Compound & Space group & Case & Method & Computed band-gap energy [eV] & experiment \\
\hline
delta-Al$_{3}$Pd$_{2}$ & - & - & WC & 0.00 & - \\
HfNbC2 & P-6m2 & - & DFT (PBE) & 0.00 & - \\
calcite-type GaBO3 & R-3c & +3% biaxial strain in the (0001) plane & PBE0@PBE & 5.69 & - \\
Ca5Ga2As6 & Pbam & +2.4% biaxial strain in the (100) plane, other dimensions held & PBE0 & 1.45 & - \\
monoclinic Sn$_{2}$TiSe$_{6}$ & C2/m, monoclinic & - & DFT-LDA & 0.00 & - \\
tetragonal TaErO$_{4}$ & I-4m2, tetragonal & - & DFT (PBE) & 0.00 & - \\
zinc-blende SiC & - & - & HSE06 hybrid DFT & 2.26 & band gap 2.2 eV (3C, 298 K) \\
trigonal ordered Hg$_{0.5}$Cd$_{0.5}$S & P3m1, trigonal & - & PBE+D3(BJ) & 0.24 & - \\
monoclinic In$_{6}$Se$_{7}$ & P2$_{1}$/m, monoclinic & - & r2SCAN meta-GGA & 0.18 & band gap 0.73 eV (300 K, microtransmittance) \\
rhombohedral GaBi$_{2}$ScO$_{6}$ & R-3, rhombohedral & -3% (0001) biaxial strain & HSE06 hybrid DFT & 3.60 & - \\
rhombohedral Bi$_{2}$CuLiS$_{6}$ & R3, rhombohedral & - & DFT (PBE) & 0.00 & - \\
monoclinic Sc$_{2}$YN$_{3}$ & P2$_{1}$/m, monoclinic & - & HSE06 hybrid DFT & 0.98 & - \\